Computed values

With DFT-PBEsol, we obtain for Si7C (space group Amm2) (-1% biaxial strain in the (010) plane) a lattice constant a of 3.592 Å, a lattice constant b of 7.403 Å, a lattice constant c of 10.25 Å, a density of 2.542 g/cm³, a mean distance to the nearest neighbour of 2.130 Å and a shortest distance from Si to its first shell of neighbours of 1.979 Å.
Calculations on ordered In0.875Al0.125 (space group Fm-3m, No. 225) with DFT (r2SCAN) yield a lattice constant a of 9.292 Å, a density of 6.877 g/cm³ and a mean distance to the nearest neighbour of 3.285 Å.
With r²SCAN+rVV10, we obtain for SnCl2 (space group C2/m, No. 12) ((100) biaxial strain, ε = +2.4%) a lattice constant a of 11.76 Å, a lattice constant b of 4.267 Å, a lattice constant c of 9.748 Å, a density of 3.862 g/cm³, a mean distance to the nearest neighbour of 2.739 Å and a shortest distance from Cl to its first shell of neighbours of 2.624 Å. As measured, unstrained SnCl2 (orthorhombic, Pnma) has a density of 3.95 g/cm³ (298 K).
With r²SCAN+D3(BJ), we obtain for orthorhombic SiS2 (space group Ibam, No. 72) a lattice constant a of 5.489 Å, a lattice constant b of 9.575 Å, a lattice constant c of 5.512 Å, a density of 2.114 g/cm³, a mean distance to the nearest neighbour of 2.128 Å and a shortest distance from S to its first shell of neighbours of 2.128 Å. As measured, SiS2 (Ibam) has a = 5.564 Å (structure determination, on the paper's own axes) and a density of 2.04 g/cm³ (orthorhombic).
Calculations on Bi2InSe4Cl (space group C2/m, No. 12) with DFT-PBEsol yield a lattice constant a of 12.78 Å, a lattice constant b of 4.039 Å, a lattice constant c of 8.758 Å, a density of 7.205 g/cm³, a mean distance to the nearest neighbour of 2.803 Å and a β of the conventional cell of 115.6 °.
Calculations on Ti3Mo3Ge2Si (space group P-62m, No. 189) (-1% strain applied along the [0001] axis) with DFT (r2SCAN) yield a lattice constant a of 7.011 Å, a lattice constant c of 3.241 Å, a density of 7.280 g/cm³, a mean distance to the nearest neighbour of 2.561 Å, a shortest distance from Ge to its first shell of neighbours of 2.628 Å and a longest distance from Ge to its first shell of neighbours of 2.723 Å.
Calculations on ordered ZnTe0.5Se0.5 (space group Cm, No. 8) with DFT-PBEsol (remark: doubtful) yield a lattice constant a of 15.03 Å and a longest distance from Se to its first shell of neighbours of 2.622 Å.
With DFT (r2SCAN), we obtain for ordered LiZnAs0.5P0.5 (space group Cm, No. 8) a lattice constant a of 14.98 Å, a lattice constant b of 4.065 Å, a lattice constant c of 7.039 Å, a density of 4.397 g/cm³, a mean distance to the nearest neighbour of 2.490 Å and a β of the conventional cell of 118.0 °.
Calculations on ordered In0.75Ga0.25Sb0.25As0.75 (space group Amm2, No. 38) ((100) biaxial strain, ε = +3.6%) with DFT (r2SCAN) yield a lattice constant a of 4.244 Å, a lattice constant b of 8.944 Å, a lattice constant c of 12.67 Å, a density of 5.251 g/cm³, a mean distance to the nearest neighbour of 2.626 Å and a shortest distance from In to its first shell of neighbours of 2.668 Å.
With DFT (r2SCAN), we obtain for MgZn2O3 (space group Pmm2) a lattice constant a of 3.232 Å, a lattice constant b of 9.681 Å, a lattice constant c of 4.526 Å, a density of 4.763 g/cm³ and a mean distance to the nearest neighbour of 1.967 Å.
With DFT (r2SCAN), we obtain for hexagonal Pd2Ge (space group P-62m) a lattice constant a of 6.682 Å, a lattice constant c of 3.500 Å, a density of 10.51 g/cm³, a mean distance to the nearest neighbour of 2.530 Å and a shortest distance from Pd to another atom of 2.479 Å. In the lab, it shows a = 6.712, c = 3.408 Å (Fe2P type) and a density of 10.69 g/cm³ (Fe2P type, X-ray density).
With DFT (r2SCAN), we obtain for fluorite-type SrCl2 a lattice constant a of 6.993 Å, a density of 3.079 g/cm³, a mean distance to the nearest neighbour of 3.028 Å, a shortest distance from Cl to its first shell of neighbours of 3.028 Å and a longest distance from Cl to its first shell of neighbours of 3.028 Å. Measurements on it find a = 6.974 Å (fluorite) and a density of 3.05 g/cm³ (cubic).